{"compound": "MgGa", "space_group": "P-6m2", "system": "(11-20) surface, 7.9 Å film", "method": "r2SCAN+SOC", "density of electronic states g(E) within roughly 0.2 eV on either side of the Fermi level [states/eV per atom]": 0.372}
{"compound": "monoclinic Zr2IrZn (001)", "space_group": "P21/m", "system": "12.2 Å film", "method": "r²SCAN", "density of electronic states g(E) within roughly 0.2 eV on either side of the Fermi level [states/eV per atom]": 0.698}
{"compound": "monoclinic Mo3Al8 (100)", "space_group": "C2/m", "system": "9.0 Å film", "method": "MGGAC", "density of electronic states g(E) within roughly 0.2 eV on either side of the Fermi level [states/eV per atom]": 0.434}
{"compound": "Sc4InAl", "system": "(11-20) thin film, about 7 Å thick, with Ga for the outermost Al", "method": "GGA-PBEsol", "density of electronic states g(E) within roughly 0.2 eV on either side of the Fermi level [states/eV per atom]": 1.406}
{"compound": "trigonal CaScCu2Ge2 (11-20)", "space_group": "P-3m1", "system": "4.2 Å film", "method": "r2SCAN+SOC", "density of electronic states g(E) within roughly 0.2 eV on either side of the Fermi level [states/eV per atom]": 0.581}
{"compound": "Ca3WN3", "space_group": "P63/m", "system": "(0001) surface, 10.0 Å film", "method": "GGA-PBEsol", "density of electronic states g(E) within roughly 0.2 eV on either side of the Fermi level [states/eV per atom]": 0.450}
{"compound": "tetragonal MgPtIn (110)", "space_group": "I4mm", "system": "14.7 Å film", "method": "HSE06", "density of electronic states g(E) within roughly 0.2 eV on either side of the Fermi level [states/eV per atom]": 0.289}
{"compound": "AgCu5Zn4", "space_group": "P4/mmm", "system": "(101) surface, 11.4 Å film", "method": "HSE06", "remark": "doubtful: the k-mesh, or the interpolation on it, may be too coarse", "density of electronic states g(E) within roughly 0.2 eV on either side of the Fermi level [states/eV per atom]": 0.235}
{"compound": "tetragonal WRu2Si (110)", "space_group": "P4/mmm", "system": "6.0 Å film", "method": "HSE06", "density of electronic states g(E) within roughly 0.2 eV on either side of the Fermi level [states/eV per atom]": 0.469}
{"compound": "Ti2Pd3", "space_group": "Cmcm", "system": "(100) surface, 21.1 Å film", "method": "GGA-PBEsol", "density of electronic states g(E) within roughly 0.2 eV on either side of the Fermi level [states/eV per atom]": 1.114}
{"compound": "monoclinic BaCaZn (010)", "space_group": "C2/m", "system": "8.9 Å film", "method": "r2SCAN+SOC", "density of electronic states g(E) within roughly 0.2 eV on either side of the Fermi level [states/eV per atom]": 1.028}
{"compound": "orthorhombic IrB (iridium monoboride)", "space_group": "Cmcm", "system": "(100) slab, 8.1 Å film", "method": "r²SCAN", "density of electronic states g(E) within roughly 0.2 eV on either side of the Fermi level [states/eV per atom]": 0.285}
{"compound": "monoclinic BaPd2SnSb (010)", "space_group": "P21/m", "system": "7.0 Å film", "method": "r2SCAN+SOC", "density of electronic states g(E) within roughly 0.2 eV on either side of the Fermi level [states/eV per atom]": 0.590}
{"compound": "monoclinic Cu2InSeS2 (010)", "space_group": "Cc", "system": "5.8 Å film", "method": "HSE06", "density of electronic states g(E) within roughly 0.2 eV on either side of the Fermi level [states/eV per atom]": 0.441}
{"compound": "monoclinic Pt4Cu3Al (100)", "space_group": "C2/m", "system": "9.9 Å film", "method": "vdW-DF3-opt1", "density of electronic states g(E) within roughly 0.2 eV on either side of the Fermi level [states/eV per atom]": 0.368}
{"compound": "cubic MnNi2Zn (110)", "space_group": "Fm-3m", "system": "6.0 Å film", "method": "GGA-PBEsol", "density of electronic states g(E) within roughly 0.2 eV on either side of the Fermi level [states/eV per atom]": 0.700, "largest local magnetic moment (spin contribution) [Bohr magnetons]": 3.652}
{"compound": "tetragonal Zr4PtCu (110)", "space_group": "P4/mmm", "system": "7.0 Å film", "method": "r2SCAN+SOC", "density of electronic states g(E) within roughly 0.2 eV on either side of the Fermi level [states/eV per atom]": 1.209}
{"compound": "orthorhombic AuSnBi2 (100)", "space_group": "Pmmn", "system": "3.9 Å film", "method": "r2SCAN+SOC", "remark": "doubtful", "density of electronic states g(E) within roughly 0.2 eV on either side of the Fermi level [states/eV per atom]": 0.468}
{"compound": "β-cobalt", "method": "r²SCAN", "density of electronic states g(E) within roughly 0.2 eV on either side of the Fermi level [states/eV per atom]": 0.701, "average electron speed at the Fermi level [10⁵ m/s]": 5.234, "spin polarization near the Fermi level [%]": -64.90, "largest local magnetic moment (spin contribution) [Bohr magnetons]": 1.923, "observed": "Co (cubic close-packed (fcc), nanocrystalline, Fm-3m): ordered moment 1.8 μB (film, 21.6 nm, for Co, 300 K, SQUID magnetometry)"}
{"compound": "trigonal IrNi2Sb6", "space_group": "P-31m", "method": "r2SCAN+rVV10", "density of electronic states g(E) within roughly 0.2 eV on either side of the Fermi level [states/eV per atom]": 0.282}
{"compound": "tetragonal Cr3B2 (101)", "space_group": "P4/mbm", "system": "7.6 Å film", "method": "LDA", "remark": "doubtful: the cells may be in different spin or electronic states, so their differences needn't come from the stated change", "density of electronic states g(E) within roughly 0.2 eV on either side of the Fermi level [states/eV per atom]": 0.866}
{"compound": "Hf4TiC5", "system": "(100) thin film, about 7 Å thick ({310} on the underlying cubic axes), with Si for the outermost C", "method": "SOGGA", "density of electronic states g(E) within roughly 0.2 eV on either side of the Fermi level [states/eV per atom]": 0.366}
{"compound": "hexagonal Hf3PtCu2Zn3 (10-10)", "space_group": "P-62m", "system": "5.9 Å film", "method": "GGA-PBEsol", "density of electronic states g(E) within roughly 0.2 eV on either side of the Fermi level [states/eV per atom]": 1.242}
{"compound": "orthorhombic Ti5Ru6Sb (001)", "space_group": "Immm", "system": "19.6 Å film", "method": "GGA-PBEsol", "density of electronic states g(E) within roughly 0.2 eV on either side of the Fermi level [states/eV per atom]": 0.524}
{"compound": "tetragonal Rh2ZnIn5 (001)", "space_group": "P42/m", "system": "10.7 Å film", "method": "GGA-PBEsol", "density of electronic states g(E) within roughly 0.2 eV on either side of the Fermi level [states/eV per atom]": 0.494}
{"compound": "orthorhombic CoPt5 (010)", "space_group": "Cmmm", "system": "11.6 Å film", "method": "r2SCAN+rVV10", "density of electronic states g(E) within roughly 0.2 eV on either side of the Fermi level [states/eV per atom]": 0.987, "spin polarization near the Fermi level [%]": -11.42, "largest local magnetic moment (spin contribution) [Bohr magnetons]": 2.342}
{"compound": "Pd4Ag3", "system": "(101) thin film, about 8 Å thick ({771} on the underlying cubic axes)", "method": "HSE06", "density of electronic states g(E) within roughly 0.2 eV on either side of the Fermi level [states/eV per atom]": 0.401}
{"compound": "triclinic Ti5Mo (110)", "space_group": "P-1", "system": "5.3 Å film", "method": "GGA-PBEsol", "density of electronic states g(E) within roughly 0.2 eV on either side of the Fermi level [states/eV per atom]": 1.384}
{"compound": "tetragonal Sc2BiO (100)", "space_group": "P4/nmm", "system": "10.5 Å film", "method": "mBEEF", "density of electronic states g(E) within roughly 0.2 eV on either side of the Fermi level [states/eV per atom]": 0.544}
{"compound": "cubic Ti6Sn2O (111)", "space_group": "Fm-3m", "system": "14.3 Å film", "method": "r²SCAN", "density of electronic states g(E) within roughly 0.2 eV on either side of the Fermi level [states/eV per atom]": 1.176}
{"compound": "tetragonal Sc2Cu2Zn (100)", "space_group": "P4/mbm", "system": "3.5 Å film", "method": "GGA-PBEsol", "density of electronic states g(E) within roughly 0.2 eV on either side of the Fermi level [states/eV per atom]": 0.833}
{"compound": "tetragonal TaPd8 (100)", "space_group": "I4/mmm", "system": "8.2 Å film", "method": "r²SCAN", "density of electronic states g(E) within roughly 0.2 eV on either side of the Fermi level [states/eV per atom]": 0.931}